PBEsol gives SnSiO4 (space group Cmmm) (+1.5% biaxial (010) strain at constant perpendicular cell length) an εs of 14.
B3LYP predicts that YScGa4N6 (space group Cm) (+0.8% (100) biaxial strain) has a calculated E_gap of 4.3 eV.
PBEsol predicts that Ca3Pb (space group Pm-3m) (-0.8% uniaxial strain along [001]) has a mean Fermi speed of 2.495 10⁵ m/s, a strain energy Es of 0.246 meV atom⁻¹ and a stress along the uniaxial loading direction (positive for tension) of -0.346 GPa.
optB88-vdW predicts that gold has an average volume per atom of 18 Å³/atom. Experimentally, Au (Fm-3m) has a volume of 16.88 Å³/atom (293 K, diffraction).
r2SCAN gives O'3-NaNiO2 (space group C2/m) (-1.2% biaxial strain in the (001) plane) a magnetic moment per atom of 0.2 μB per atom.
MACE-MPA-0 (machine-learned potential) gives NbWC2 (space group Pmm2) an average volume per atom of 11 Å³/atom.
PBE gives triiron boride (space group Cmcm) a DOS within ~0.2 eV of EF of 0.760 states/eV per atom, a spin polarization near the Fermi level of -22.18 % and a largest local magnetic moment (spin contribution) of 2.353 μB.
LDA predicts that BiSbSe2Te (space group R3m) has a calculated E_gap of 0.2 eV. In the lab, BiSbSe2Te (alloy, R-3m) shows a band gap of 0.26 eV (5 K, onset of infrared transmittance).
r2SCAN predicts that CuCo2Pd (space group P4mm) has a magnetic moment per atom of 1.0 μB per atom.
PBEsol0 predicts that PbGeO4 (space group Cmmm) (using the TiGeO4 cell parameters) has a calculated E_gap of 3.2 eV.
PBEsol gives ZrCrN2 (space group P-3m1) (on the lattice of ZrMoN2) (remark: doubtful) a largest local magnetic moment (spin contribution) of 1.687 μB.
PET-MAD-S 1.6 (machine-learned potential) gives NaAgF2 (space group P4/mmm) (remark: without LO-TO splitting) a highest Γ-point phonon frequency of 289 cm⁻¹.